Computed values

Compound, Symmetry, System, experiment, Theory, Remark, Result
MgTa2O6, Pmn21, "neutral Ta vacancy, 36-atom cell", "MgTa2O6 (P42/mnm): optical gap = 4.28 eV (at an unstated temperature, from the absorption edge in transmission, on a single crystal)", DFT (PBEsol), -, calculated largest Eg near the Fermi energy 2.728 eV; calculated electronic gap between occupied and empty levels 0.244 eV
SiGeN2O, P21, -, -, HSE06@PBE, -, calculated largest Eg near the Fermi energy 5.378 eV; calculated electronic gap between occupied and empty levels 5.378 eV
BN, Cmc21, "(10-10) biaxial strain, ε∥ = -3%", "unstrained BN (hexagonal, P63/mmc): band gap = 5.8 eV (direct)", DFT (PBE), -, calculated largest Eg near the Fermi energy 5.018 eV; calculated electronic gap between occupied and empty levels 5.018 eV
Ga2AlN3, Cm, "neutral nitrogen vacancy (VN) (site 6 of 6), periodic cell with 36 atoms", "Ga2AlN3 (alloy, P63mc): band gap = 4.09 eV (film, photoluminescence peak)", r2SCAN+D4, -, calculated largest Eg near the Fermi energy 2.337 eV; calculated electronic gap between occupied and empty levels 0.322 eV
Mg2SSe, R-3m, -, -, HSE06 hybrid DFT, -, calculated largest Eg near the Fermi energy 2.811 eV; calculated electronic gap between occupied and empty levels 2.811 eV
Pb2ZrTiO6, P4mm, "neutral titanium antisite on the lead site (TiPb), periodic cell with 30 atoms", -, DFT (PBE), -, calculated largest Eg near the Fermi energy 2.100 eV; calculated electronic gap between occupied and empty levels 0.279 eV
Al2SeS, -, nanosheet, -, HSE06@PBE, -, calculated largest Eg near the Fermi energy 2.843 eV; calculated electronic gap between occupied and empty levels 2.843 eV
Na2PdC2, P-3m1, "boron at the carbon position (BC), (0001) biaxial strain ε∥ = -1.2% (ordered-cell indexing), 8.33% B", "undoped Na2PdC2 (P-3m1): smallest direct gap = 2.09 eV (powder, diffuse reflectance)", DFT (PBEsol), -, calculated largest Eg near the Fermi energy 0.439 eV; calculated electronic gap between occupied and empty levels 0.000 eV
half-Heusler ScNiSb, F-43m, "Ge substituting for Sb, 1 in 8", undoped ScNiSb (F-43m): band gap = 0.38 eV (Arrhenius fit of resistivity), DFT (PBE), -, calculated largest Eg near the Fermi energy 0.273 eV; calculated electronic gap between occupied and empty levels 0.000 eV
BiSb3Te6, Cm, "neutral antimony vacancy (VSb) (site 1 of 3), periodic cell with 30 atoms", "undoped BiSb3Te6 (alloy, R-3m): band gap = 0.17 eV (FTIR absorption edge)", PBE+D3(BJ), -, calculated largest Eg near the Fermi energy 0.328 eV; calculated electronic gap between occupied and empty levels 0.000 eV
MoS2, -, "neutral molybdenum vacancy (VMo) in a sheet, periodic cell with 36 atoms", -, DFT (PBE), -, calculated largest Eg near the Fermi energy 0.635 eV; calculated electronic gap between occupied and empty levels 0.152 eV
Ga4SnSiO10, Amm2, "nitrogen at the oxygen position (NO) (site 2 of 6), doped with 5% nitrogen", -, HSE06@PBE, doubtful, calculated largest Eg near the Fermi energy 2.202 eV